Calculated properties

| Crystal | Symmetry | System | Theory | Remark | Result | measured |
|---|---|---|---|---|---|---|
| Ge$_3$Si$_{11}$ | Imm2, #44 | +1.5% uniaxial strain along [100] | DFT (PBEsol) | doubtful: the gap is so narrow that the bands may be inverted | electron band mass 0.30 mₑ | - |
| InGa$_2$AlO$_6$ | R3, #146 | - | revTPSS | - | cell volume per atom 10.3 Å^3/atom | - |
| antimony sulfide | R$\bar{3}$m, #166 | - | SevenNet-0+D3(BJ) (machine-learned potential) | - | cell volume per atom 23.6 Å^3/atom | Sb2S3 (Pnma): volume 24.37 Å³/atom (diffraction) |
| NbMoCo$_2$ | Cmmm, #65 | - | DFT (PBE) | - | D(E) averaged from about 0.2 eV below to about 0.2 eV above E$_F$ 0.929 states/eV per atom; average Fermi velocity 4.105 10⁵ m/s | - |
| indium phosphide | R$\bar{3}$m, #166 | - | DFT (PBEsol) | - | cell volume per atom 26.0 Å^3/atom | InP (F-43m): volume 25.27 Å³/atom (diffraction) |
| ordered Ge$_{0.5}$Si$_{0.5}$Sb | R3m, #160 | - | DFT-LDA | - | lowest q = 0 optical phonon frequency ν$_{opt}$ (minus sign if imaginary) 41.46 cm^-1 | - |
| beta-tin nitride | P6$_3$/m, #176 | -2% uniaxial strain along [0001] | CHGNet 0.3.0 (machine-learned potential) | - | cell volume per atom 17.4 Å^3/atom | - |
| silver antimony sulfide | R3m, #160 | - | DFT (r2SCAN) | - | VRH shear modulus G 10.31 GPa; Hill Young's modulus E$_H$ 29.30 GPa; elastic stiffness c11 82.48 GPa; elastic stiffness c12 39.21 GPa; elastic stiffness c13 49.91 GPa | - |
| InGaAl2N4 | P3m1 | - | WC | - | electron band mass 0.18 mₑ | - |
| FeI$_3$O$_9$ | P6$_3$, #173 | - | PBEsol+U | not the ground state | calculated energy gap 1.97 eV | band gap 2.1 eV (powder, optical absorption) |
| MgCdZn$_2$Te$_4$ | P$\bar{4}$m2, #115 | - | hybrid DFT (HSE06) | - | calculated energy gap 2.06 eV | - |
| ordered Si$_{2.25}$Ge$_{0.75}$N$_4$ | P1, #1 | -1.5% biaxial strain in the (100) plane, other dimensions held | DFT (r2SCAN) | - | lowest q = 0 optical phonon frequency ν$_{opt}$ (minus sign if imaginary) 156.2 cm^-1; average electronic part of the relative permittivity 4.156; directionally averaged long-wavelength refractive index 2.039 | - |
| WVN$_2$ | P6$_3$/mmc, #194 | +3.6% uniaxial strain along [11-20] | PW91 | - | calculated energy gap 0.00 eV | - |
| α-quartz germania | P3$_2$21, #154 | +2.4% biaxial strain in the (0001) plane | HSE06@PBE | - | calculated energy gap 4.95 eV | unstrained GeO2 (hexagonal, quartz type, P3121): band gap 6.6 eV |
| MnIn2O4 | Fd-3m | -0.75% biaxial strain in the (001) plane | hybrid DFT (HSE06) | - | calculated energy gap 2.12 eV | - |
| MnCoNi$_6$ | P4/mmm, #123 | -1% uniaxial strain along [110] | DFT (PBEsol) | - | magnetic moment per atom 1.08 μB/atom | - |
| manganese bromide | C2/m, #12 | +1.6% biaxial strain in the (001) plane | DFT-LDA | doubtful | electron band mass 2.05 mₑ | - |
| ordered Sn$_{0.5}$Ge$_{0.5}$Se$_2$ | P$\bar{3}$m1, #164 | - | rVV10 | - | cell volume per atom 25.2 Å^3/atom | - |
| BaMn$_3$Sn$_4$O$_{12}$ | Im$\bar{3}$, #204 | - | PBE+U | - | highest spin magnetic moment among all atomic sites 4.630 μ_B | - |
| CdCoBr4 | - | sheet, -1% biaxial strain in its plane | DFT (PBE) | - | magnetic moment per atom 0.50 μB/atom | - |
| aluminum nitride | P6$_3$/mmc, #194 | - | PBEsol+D3 | - | VRH shear modulus G 194.0 GPa; Hill Young's modulus E$_H$ 461.6 GPa; ΔE relative to the B1 phase 196.2 meV/atom; VRH Poisson's ratio 0.190; v$_L$ (polycrystal) 11.22 km s⁻¹ | AlN (P63mc): shear modulus 126 GPa (ceramic, hot-pressed), Young's modulus 350 GPa (typical value), longitudinal speed of sound 11.27 km/s; AlN (wurtzite, P63mc): Poisson's ratio 0.239 |
| MgCdTe2 | P4/mmm | -1% uniaxial strain along [001] | revPBE | - | D(E) averaged from about 0.2 eV below to about 0.2 eV above E$_F$ 0.219 states/eV per atom; average Fermi velocity 4.404 10⁵ m/s | - |
| ordered Hf$_{0.5}$Ti$_{0.5}$N | C2/m, #12 | +0.8% biaxial strain in the (001) plane | DFT (r2SCAN) | - | maximum first-shell Ti–neighbour separation r$_{max}$ 2.276 Å; lattice strain Δd/d$_0$ of the (001) planes -0.509 % | - |
| TaTiO$_4$ | P2$_1$/c, #14 | - | vdW-DF-cx | doubtful: it includes the strain energy of another functional's geometry | enthalpy of formation -3.04 eV atom⁻¹ | - |